DFT results

ZrMo$_{7}$Si$_{8}$ (Pmmm), cell parameters taken from ZrTi$_{7}$Si$_{8}$ | DFT-PBEsol | mean nearest-neighbor separation 2.614 Å | ⟨d⟩ from the Mo site to its 12 NNs 2.746 Å
BaTeSe (Fmmm) | DFT-PBEsol | direction-averaged hole mass m$_{h}$ (harmonic mean) 0.406 mₑ
Al$_{3}$PAs$_{2}$ (Imm2), -1.5% strain along the [010] axis, no transverse cell relaxation | DFT-PBEsol | mean nearest-neighbor separation 2.388 Å | shortest bond length from P to its first coordination sphere 2.357 Å | longest P bond length in the first coordination shell 2.382 Å
rock-salt NaF (Fm-3m), -2% biaxial strain in the (111) plane | GW (G₀W₀@PBE) | computed minimum direct energy gap 10.55 eV [measured: unstrained NaF (Fm-3m): band gap = 11.5 eV (approximate)]
GaBN$_{2}$ (P$\bar{6}$2m), at 2 GPa | r²SCAN+rVV10 | electron effective mass 0.36 mₑ
WMo3S8 (P-6m2) | PET-OMat-S+D3(BJ) (machine-learned potential) | Hill-averaged shear modulus G$_{H}$ 36.84 GPa | Young's modulus E in the Hill approximation 91.41 GPa | second-order elastic constant C$_{11}$ 217.7 GPa | second-order elastic constant C$_{12}$ 53.46 GPa | second-order elastic constant C$_{13}$ 11.00 GPa | second-order elastic constant C$_{33}$ 59.10 GPa
NbMoN$_{2}$ (P$\bar{3}$m1), -1.5% strain applied along the [0001] axis | DFT-PBEsol | electronic DOS in a window of about ±0.2 eV centered on the Fermi energy 0.381 states/eV per atom | ⟨v$_{F}$⟩ 6.213 10⁵ m/s | strain energy 5.452 meV atom⁻¹ | applied uniaxial stress (σ > 0 for tension) -11.11 GPa
Mo$_{3}$Ni (Pm$\bar{3}$m) | DFT-PBEsol | second-order elastic constant C$_{11}$ 319.0 GPa | second-order elastic constant C$_{12}$ 236.0 GPa | second-order elastic constant C$_{44}$ 147.8 GPa | Voigt-Reuss-Hill Poisson ratio ν$_{VRH}$ 0.348 | aggregate compressional wave velocity V$_{P}$ 6.110 km s⁻¹ | S-wave velocity of the polycrystalline material 2.950 km s⁻¹
orthorhombic tridymite (SiO2) (C2221), -1% uniaxial strain along [100] | MACE-MPA-0 (machine-learned potential) | strain energy 0.325 meV atom⁻¹ | applied uniaxial stress (σ > 0 for tension) -0.659 GPa
ordered AlW$_{0.5}$Mo$_{0.5}$ (C2/m), ε$_{biax}$ = -2% in the (001) plane | DFT-PBE | computed bandgap energy 0.00 eV
bismuth iron oxide (BiFeO$_{3}$) (R3m) | LDA+U | maximum spin magnetic moment on a single atom 4.134 μ_B [measured: BiFeO3 (R3c): ordered moment = 3.9 μB (for Fe, give or take 0.2, including the spin that spreads onto neighbouring oxygen, at 5 K, by inelastic neutron scattering, on a single crystal)]
h-boron nitride (P6$_{3}$/mmc), under biaxial strain of +1.5% in the (0001) plane, other dimensions fixed | r²SCAN+rVV10 | wavenumber of the lowest-lying optical phonon at the Brillouin zone centre (negative if imaginary) 17.20 cm⁻¹
Sb$_{2}$Sr$_{2}$CaZn$_{2}$O$_{8}$ (I4/mmm) | r²SCAN+rVV10 | volume per atom 14.2 Å³/atom
ordered PtGe$_{0.25}$Si$_{0.75}$ (Pm) | DFT-PBE | formation enthalpy -0.59 eV per atom
ordered WGe$_{0.5}$Si$_{1.5}$ (Amm2) | DFT-PBEsol | longest W bond length in the first coordination shell 2.696 Å
Mg$_{4}$NSbBr$_{2}$ (I$\bar{4}$m2) | PET-OMAD-S (machine-learned potential) | volume per atom 20.8 Å³/atom